Within r2SCAN+D3(BJ), Mg<sub>4</sub>Te<sub>2</sub>I<sub>3</sub>Br (Cm, monoclinic) is found to have an E<sub>f</sub> of -1.34 eV/atom.
As measured, CuZn (β′, Pm-3m) has a formation enthalpy of -23.45 kJ/mol, or -0.1215 eV/atom (298 K). CuZn (Pmmn) was studied in SevenNet-l3i5 (machine-learned potential), where its E<sub>f</sub> equals -0.08 eV/atom.
Within HSE, Mg<sub>2</sub>Cd<sub>2</sub>TeSe<sub>3</sub> (Pm, monoclinic) is found to have an E<sub>f</sub> of -1.01 eV/atom.
Within HSE, Mg<sub>2</sub>V<sub>3</sub>O<sub>8</sub> (C2/m, monoclinic) (remark: doubtful: it includes the strain energy of another functional's geometry) is found to have an E<sub>f</sub> of -2.68 eV/atom.
Within DFT-LDA, CuZn2GaTe4 (I-42m) (remark: doubtful: it includes the strain energy of another functional's geometry) is found to have an E<sub>f</sub> of -0.31 eV/atom.
GeSiC (I4<sub>1</sub>md, tetragonal) was studied in DFT-LDA, where its E<sub>f</sub> equals 0.42 eV/atom.
SnPtS4 (P2/m) was studied in DFT-LDA (remark: doubtful: it relaxed to a cell whose proportions differ from the given one's by over 8%), where its E<sub>f</sub> equals -0.55 eV/atom.
Pb2WTiO6 (C2/m) was studied in TM, where its E<sub>f</sub> equals -2.03 eV/atom.
Within GGA-PBEsol, NbCo<sub>4</sub>B<sub>2</sub> (Cmmm, orthorhombic) (ferromagnetically ordered) is found to have an E<sub>f</sub> of -0.38 eV/atom.
Experimentally, Cu3AsS4 (enargite, Pmn21) has a formation enthalpy of -0.2319 eV/atom (298.15 K). Cu3AsS4 (I-42m) was studied in r²SCAN, where its E<sub>f</sub> equals -0.30 eV/atom.
Within GGA-PBEsol, Rh5Cu4 (I4/mmm) is found to have an E<sub>f</sub> of 0.12 eV/atom.
Experiment gives Ge3Bi2Te6 (R-3m) a formation enthalpy of -266.9 kJ/mol (powder, 298 K, EMF of concentration cells). Within DFT-LDA, Ge<sub>3</sub>Bi<sub>2</sub>Te<sub>6</sub> (R-3m, rhombohedral) (remark: doubtful: it includes the strain energy of another functional's geometry) is found to have an E<sub>f</sub> of -0.12 eV/atom.
Within RPA@r2SCAN, RbIBr<sub>2</sub> (rubidium dibromoiodate) (R-3m, rhombohedral) is found to have an E<sub>f</sub> of -1.16 eV/atom.
LiTlTe2 (I-42d) was studied in AM05 (remark: doubtful: it includes the strain energy of another functional's geometry), where its E<sub>f</sub> equals -0.41 eV/atom.
Within rev-vdW-DF2, Ga<sub>4</sub>Te<sub>2</sub>SeS (R3m, rhombohedral) is found to have an E<sub>f</sub> of -0.49 eV/atom.
TiV2CrN4 (Imma) (Imma order with 62% unlike pairs) was studied in MACE-MPA-0 (machine-learned potential), where its E<sub>f</sub> equals -1.07 eV/atom.